First-principles data

- SC16 GaAs: GGA-PBEsol calculated band gap 0.0 eV; vs measured: GaAs (sphalerite, F-43m): band gap 1.43 eV (at Γ)
- Ge2SSe3 (C2), +0.8% uniaxial strain along [001]: HSE06@PBE calculated band gap 2.6 eV
- AgTaO3 (R-3c, No. 167): HSE06@PBE calculated band gap 3.8 eV
- ScCu2AlO4 (P-3m1, No. 164): GGA-PBE calculated band gap 1.8 eV
- GeSi2N4 (R3m), at 5 GPa: HSE06@PBE calculated band gap 4.0 eV
- Ga2YB3N6 (P3m1, No. 156): PBE+D3(BJ) calculated band gap 0.0 eV
- ordered PbHf0.5Ti0.5S3 (Pmm2, No. 25), P = 4 GPa: GGA-PBEsol calculated band gap 0.4 eV
- ordered NbW0.5Mo0.5Se4 (Pmm2, No. 25), (010)-plane biaxial strain: -1%: GFN1-xTB (tight binding) calculated band gap 0.0 eV
- In4Ga3As3Sb4 (Cm, No. 8), P = 3 GPa: GGA-PBEsol calculated band gap 0.0 eV
- Ge6Si5C (P3m1, No. 156), (11-20)-plane biaxial strain: -0.8%: GGA-PBEsol calculated band gap 0.0 eV
- AlGa5Se6, sheet, +1.5% biaxial strain in its plane: GGA-PBE calculated band gap 1.6 eV
- MgHfTiO5 (Amm2): PBE0+D3(BJ) calculated band gap 5.6 eV
- Hf2ZrNbSi4 (Pmm2, No. 25): RPBE calculated band gap 0.0 eV
- CdSiN2 (R3m), on the lattice of ZnSiN2: GGA-PBE (remark: doubtful: the gap is so narrow that the bands may be crossed or inverted) calculated band gap 0.1 eV
- low-temperature Li3AsO4, -1.2% axial strain in the [001] direction: HSE06@PBE calculated band gap 6.2 eV
- Sc2GaN3 (Immm, No. 71), +3.6% axial strain in the [100] direction: revPBE calculated band gap 0.8 eV
- AgCu4NiSn2 (Amm2, No. 38), under biaxial strain of +1% in the (100) plane, other dimensions fixed: GGA-PBE calculated band gap 0.0 eV
- ordered Ga0.375Al0.625N (P3m1, No. 156), P3m1 ordering, 25% unlike pairs: r2SCAN meta-GGA calculated band gap 3.4 eV
- ZrSi3O8 (C2): HSE06@PBE calculated band gap 7.0 eV
- ordered Ga0.5Al0.5Sb (P-4m2, No. 115), +3% axial strain in the [110] direction: DFT-LDA calculated band gap 0.3 eV
- GeSiCSn (Cm, No. 8), P = 5 GPa: r2SCAN meta-GGA calculated band gap 0.0 eV
- MgSiN2 (P3m1, No. 156): GW (G0W0@PBE) calculated band gap 2.9 eV; vs measured: MgSiN2 (wurtzite-type superstructure, orthorhombic, Pna21): band gap 5.6 eV (powder, X-ray absorption and emission spectroscopy)
- ordered Ge0.5Si0.5O2 (Pc, No. 7), +1% axial strain in the [010] direction: GGA-PBEsol calculated band gap 4.2 eV
- NaO (Immm), -3.6% biaxial strain in the (010) plane: GW (G0W0@PBE) calculated band gap 5.0 eV
- Li2BaTa2O7 (I4/mmm, No. 139): GGA-PBEsol calculated band gap 2.1 eV
- CuGaAsCl (I212121, No. 24): HSE06 hybrid DFT (remark: doubtful: the step to a band edge, which was taken from another method's bands, may not hold here) calculated band gap 1.2 eV
- Ga2Al2B3As7 (I-4m2, No. 119), [100] axis strained by +2.4%, remaining dimensions unchanged: GGA-PBEsol calculated band gap 0.4 eV
- ordered Ca0.5Sr0.5HfO3 (Amm2, No. 38): PBE0@PBE calculated band gap 6.5 eV
- HfSiO4 (I41md, No. 109): HSE06 hybrid DFT calculated band gap 5.1 eV; vs measured: HfSiO4 (amorphous): band gap 6.0 eV
- WNbS3Se, nanosheet, uniaxial strain of +0.75% in the sheet plane, transverse to the shortest primitive vector: GGA-PBE calculated band gap 0.0 eV
- Ir2ZnSi2 (P-3m1, No. 164), under biaxial strain of +1.5% in the (0001) plane, other dimensions fixed: GGA-PBE calculated band gap 0.0 eV
- ZrTiO4 (I-4m2): HSEsol calculated band gap 3.6 eV; vs measured: ZrTiO4 (alloy, Pbcn): band gap 3.65 eV (diffuse reflectance at room temperature)